Calculated properties

When tetragonal BH₄Na (P4₂/nmc, no. 137) is calculated with rev-vdW-DF2, the volume per atom is 9.0 Å³/atom. We ran HSE06+D3 on Yb2Ti2O7 (Fd-3m) and found that its enthalpy of formation is -3.43 eV/atom. When cubic FeGe is calculated with PBE+D3, the P-wave velocity is 5.93 km/s, the transverse acoustic velocity is 3.28 km/s and the θ_D is 471 K. In the lab, it shows a Debye temperature of 390 K (cubic B20, single crystal, calorimetric, low-temperature specific heat). When AsIn (after r2SCAN+rVV10 structural relaxation) is calculated with HSE06 with spin-orbit coupling, the calculated direct gap E_g^dir is 0.30 eV. As measured, it has a band gap of 0.42 eV (zinc blende). When orthorhombic Cu₃SbSe₃ (Pnma, no. 62) is calculated with LAK, the calculated direct gap E_g^dir is 1.05 eV. When Yb2CdS4 (Fd-3m) is calculated with r²SCAN+D4, the volume per atom is 24.3 Å³/atom. Experimentally, Yb2CdS4 (Fd-3m) has a volume of 24.24 Å³/atom (diffraction). We ran PBE+D3 on C15 ZrFe2 (Fd-3m) and found that its magnetization M is 0.99 Bohr magnetons per atom. Measurements on it find a saturation moment per atom of 1.153 μB (single crystal, 4.2 K, saturation magnetization). When cubic F₂Pb is calculated with r²SCANh, the volume per atom is 17.2 Å³/atom. Experimentally, it has a volume of 17.38 Å³/atom (diffraction). We ran r²SCAN0 on Na7Co2O6 (C2/c) and found that its calculated E_g is 3.31 eV. We ran vdW-DF3-opt2 on MnSO4 (Cmcm) and found that its enthalpy of formation is -1.51 eV/atom. Measurements on it find a formation enthalpy of -254.6 kcal/mol (298 K, evaluated from literature data). When CaB6 (Pm-3m) is calculated with PBE0, the aggregate shear modulus is 91.6 GPa, the polycrystalline Young's modulus E is 230 GPa, the isotropic Poisson's ratio is 0.255, the stiffness matrix element C11 is 460 GPa, the stiffness matrix element C12 is 4.7 GPa and the stiffness matrix element C13 is 4.7 GPa. In experiments on CaB6 (Pm-3m), the Young's modulus is 451 GPa (298 K). We ran rVV10 on tetragonal B₂CLuNi₂ (I4/mmm, no. 139) and found that its unit-cell edge length a is 3.494 Å and its lattice constant c is 10.570 Å. Measurements on it find a = 3.463 Å (298 K). When CsCl-type BrTl (Pm3̄m, no. 221) is calculated with PBE+D3 (remark: D3 may have made this false), the volume per atom is 34.1 Å³/atom. When BrTl (Pm-3m) is measured, the volume is 31.52 Å³/atom (diffraction). We ran DFT (PBEsol) on tetragonal SeTl and found that its volume per atom is 27.6 Å³/atom. Measurements on it find a volume of 28.02 Å³/atom (diffraction). We ran vdW-DF-cx on orthorhombic O₃SeZn (Pbca, no. 61) and found that its volume per atom is 13.3 Å³/atom. Measurements on it find a volume of 13.40 Å³/atom (diffraction). We ran vdW-DF2 on orthorhombic AlHO₂ (Pmn2₁, no. 31) and found that its unit-cell edge length a is 2.883 Å, its cell parameter along the b axis is 4.379 Å and its lattice constant c is 4.874 Å. In experiments on it, a = 2.832, b = 4.224, c = 4.713 Å (diffraction, on the paper's own axes). We ran r²SCAN+D4 on cubic Ga₄Mn (Im3̄m, no. 229) and found that its Mn spin moment is 1.84 Bohr magnetons. In the lab, it shows an ordered moment of 0.8 μB (cubic PtHg4 type, for Mn, 1.5 K, neutron powder diffraction). We ran QSGW with the vertex on chalcopyrite As₂CdSi (I4̄2d, no. 122) (based on the r2SCAN crystal structure) and found that its calculated direct gap E_g^dir is 1.56 eV. In the lab, it shows a band gap of 1.55 eV (chalcopyrite). We ran revPBE on Nb5Si3 (I4/mcm) and found that its volume per atom is 16.4 Å³/atom. Measurements on it find a volume of 15.91 Å³/atom (diffraction). When CuAl2-type FeGe₂ is calculated with DFT-LDA, the unit-cell edge length a is 5.746 Å and the lattice constant c is 4.845 Å. In the lab, it shows a = 5.9, c = 4.94 Å (tetragonal). We ran vdW-DF3-opt2 on Li2In2GeSe6 (Cc) and found that its enthalpy of formation is -0.67 eV/atom. We ran AM05 on LiO₄Ti₂ spinel and found that its unit-cell edge length a is 8.363 Å. As measured, LiO4Ti2 (Fd-3m) has a = 8.405 Å (spinel, 300 K). When cubic BaO₆SrTi₂ (Fm3̄m, no. 225) is calculated with HSE06+D3, the enthalpy of formation is -3.36 eV/atom. We ran vdW-DF-cx on zircon-type O₄TbV and found that its enthalpy of formation is -3.15 eV/atom. We ran vdW-DF-cx on orthorhombic CaO₃Zr (Pnma, no. 62) and found that its volume per atom is 12.8 Å³/atom. Measurements on it find a volume of 12.87 Å³/atom (diffraction). We ran r²SCAN+D4 on Sr2SnSe5 (P21212) and found that its unit-cell edge length a is 12.137 Å, its cell parameter along the b axis is 16.693 Å and its lattice constant c is 8.660 Å. When it is measured, a = 12.028, b = 16.541, c = 8.611 Å (293 K, diffraction, on the paper's own axes). We ran r²SCANh on hexagonal CuGeLa₃Se₇ (P6₃, no. 173) and found that its enthalpy of formation is -1.70 eV/atom. When L12 Al₃U is calculated with LAK, the enthalpy of formation is -0.36 eV/atom. When Al3U (Pm-3m) is measured, the formation enthalpy is -105.4 kJ/mol (powder, 293 K, acid solution calorimetry). When vacancy-ordered double perovskite Cs₂I₆Te is calculated with r2SCAN meta-GGA, the volume per atom is 46.8 Å³/atom. We ran r2SCAN meta-GGA on orthorhombic Ag₂CrO₄ and found that its cohesion energy is 4.10 eV/atom. We ran revTPSS on α-CTa₂ (P3̄m1, no. 164) and found that its enthalpy of formation is -0.68 eV/atom. Experimentally, CTa2 (P-3m1) has a formation enthalpy of -203 kJ/mol (298 K). We ran vdW-DF-cx on monoclinic Ba₂O₄Ti and found that its enthalpy of formation is -3.17 eV/atom. In the lab, Ba2O4Ti (P21/c) shows a formation enthalpy of -2233.4 kJ/mol (monoclinic, 298 K).